First-principles data

Calculations on Li incorporated on the Mg sublattice (site 1 of 5) in ordered Mg0.625Zn0.375O [P3m1, no. 156] (1 in every 15 substituted) with HSEsol yield a calculated widest band gap in the vicinity of the Fermi level of 3.006 eV, a calculated E_LUMO − E_HOMO of 0.203 eV, a net magnetic moment of the simulation cell (spin only) of 1 Bohr magnetons and a largest local spin magnetic moment μ_spin of 0.223 Bohr magnetons.

With PBE0, we obtain for MgAl2O4 [Cmcm] a calculated widest band gap in the vicinity of the Fermi level of 7.892 eV and a calculated E_LUMO − E_HOMO of 7.892 eV.

Calculations on the neutral Se vacancy (site 1 of 2) in ordered Cd0.75Zn0.25Se0.5Te0.5 [R3m, no. 160] (32-atom supercell) with GGA-PBEsol yield a calculated widest band gap in the vicinity of the Fermi level of 0.369 eV and a calculated E_LUMO − E_HOMO of 0.369 eV.

With r2SCAN+rVV10, we obtain for CrMgO7P2 [C2, no. 5] a calculated widest band gap in the vicinity of the Fermi level of 1.592 eV and a calculated E_LUMO − E_HOMO of 1.592 eV.

Calculations on AuBr6Cs2Mn [I4/mmm, no. 139] with PBE0 (remark: doubtful) yield a calculated widest band gap in the vicinity of the Fermi level of 1.379 eV.

With B1WC, we obtain for Au incorporated on the Cu sublattice in rhombohedral CuO2Sc (12.5% Au substitution) a calculated widest band gap in the vicinity of the Fermi level of 3.440 eV and a calculated E_LUMO − E_HOMO of 3.440 eV. As measured, undoped CuO2Sc (3-layer polytype, R-3m) has an optical gap of 3.88 eV (powder, UV-vis absorption spectra).

Calculations on Al substituting for V in HfV2O6 [C2/m] (1 in 6) with HSE yield a calculated widest band gap in the vicinity of the Fermi level of 1.376 eV, a calculated E_LUMO − E_HOMO of 1.376 eV, a net magnetic moment of the simulation cell (spin only) of 4 Bohr magnetons and a largest local spin magnetic moment μ_spin of 0.788 Bohr magnetons.

Calculations on ordered Ga0.75Al0.25Se [P3m1, no. 156] with LC-ωPBE yield a calculated widest band gap in the vicinity of the Fermi level of 6.119 eV and a calculated E_LUMO − E_HOMO of 6.119 eV.

Calculations on β-BiNbO4 with optB88-vdW yield a calculated widest band gap in the vicinity of the Fermi level of 2.833 eV and a calculated E_LUMO − E_HOMO of 2.833 eV. Experiment gives it an optical gap of 3.36 eV (at an unstated temperature, by diffuse reflectance, on a polycrystal).

With HSE, we obtain for the neutral O vacancy (site 4 of 7) in Mg2O7Zn5 [Cm, no. 8] (28-atom supercell) a calculated widest band gap in the vicinity of the Fermi level of 2.787 eV and a calculated E_LUMO − E_HOMO of 2.787 eV.

Calculations on the neutral In vacancy (next to 4 As) in As2GaIn5P4 [P-4m2, no. 115] (24-atom supercell) with HSE yield a calculated widest band gap in the vicinity of the Fermi level of 0.837 eV and a calculated E_LUMO − E_HOMO of 0.000 eV.

Calculations on a neutral Cu self-interstitial in Cu2I4Zn [P-42m, no. 111] (28-atom supercell) with r²SCAN yield a calculated widest band gap in the vicinity of the Fermi level of 0.996 eV and a calculated E_LUMO − E_HOMO of 0.111 eV. In experiments on Cu2I4Zn (I-42m), the band gap is 3.1 eV (film, optical absorption).